{"formula": "YScN2", "sg": "P4/mmm", "case": "+1% uniaxial strain along [110]", "xc": "HSE06", "calculated energy gap [eV]": 0.9}
{"formula": "rock-salt LiF", "case": "+0.5% biaxial strain in the (001) plane", "xc": "HSE06@PBE", "calculated energy gap [eV]": 11.0, "expt.": "unstrained LiF (Fm-3m): band gap = 14.0 eV"}
{"formula": "rock-salt ScN", "sg": "Fm-3m", "case": "+2.4% biaxial strain in the (001) plane", "xc": "PBE", "calculated energy gap [eV]": 0.0, "expt.": "unstrained ScN (Fm-3m): band gap = 0.9 eV"}
{"formula": "cubic Ge2HfTiO6", "sg": "Fm-3m", "xc": "HSE06", "calculated energy gap [eV]": 2.9}
{"formula": "CuPt-ordered Ga2PAs", "case": "+1% biaxial strain in the (0001) plane", "xc": "LDA (VWN)", "calculated energy gap [eV]": 0.7, "expt.": "unstrained Ga2PAs (alloy, F-43m): band gap = 2.0 eV (300 K)"}
{"formula": "hexagonal WVN2", "sg": "P6_3/mmc", "xc": "PW91", "calculated energy gap [eV]": 0.0}
{"formula": "monoclinic Ge3Si5", "sg": "Pm", "xc": "LAK", "calculated energy gap [eV]": 1.1}
{"formula": "rhombohedral Ti4CrN5", "sg": "R-3m", "case": "at 6 GPa", "xc": "WC", "calculated energy gap [eV]": 0.0}
{"formula": "orthorhombic W2MoSi6", "sg": "C222", "case": "+2.4% biaxial strain in the (100) plane", "xc": "r2SCAN", "remark": "doubtful: so small a gap may close between the k-points", "calculated energy gap [eV]": 0.0}
{"formula": "tetragonal LuSi2NbO8", "sg": "I-4m2", "xc": "SCAN", "calculated energy gap [eV]": 3.3}
{"formula": "monoclinic KLaZrTiO6", "sg": "P2/m", "xc": "r2SCAN", "calculated energy gap [eV]": 2.6}
{"formula": "tetragonal AgCuAl2Se4", "sg": "I-4", "xc": "PBE", "calculated energy gap [eV]": 1.0}
{"formula": "WSeTe", "sg": "P63mc", "xc": "LDA", "calculated energy gap [eV]": 0.7}
{"formula": "monoclinic KCuH2O2", "sg": "C2", "case": "at 2.5 GPa", "xc": "PW91", "calculated energy gap [eV]": 2.3}
{"formula": "cubic Si3N4", "sg": "Fd-3m", "case": "on the lattice of Ge3N4", "xc": "PBE0@PBE", "calculated energy gap [eV]": 4.5, "expt.": "unstrained Si3N4 (amorphous): band gap = 5.0 eV (298 K)"}
{"formula": "MgO2", "sg": "R-3m", "xc": "GW (G₀W₀@LDA)", "calculated energy gap [eV]": 5.2, "expt.": "MgO2 (Pa-3): optical gap = 4.41 eV (nanostructure, UV-Vis absorption)"}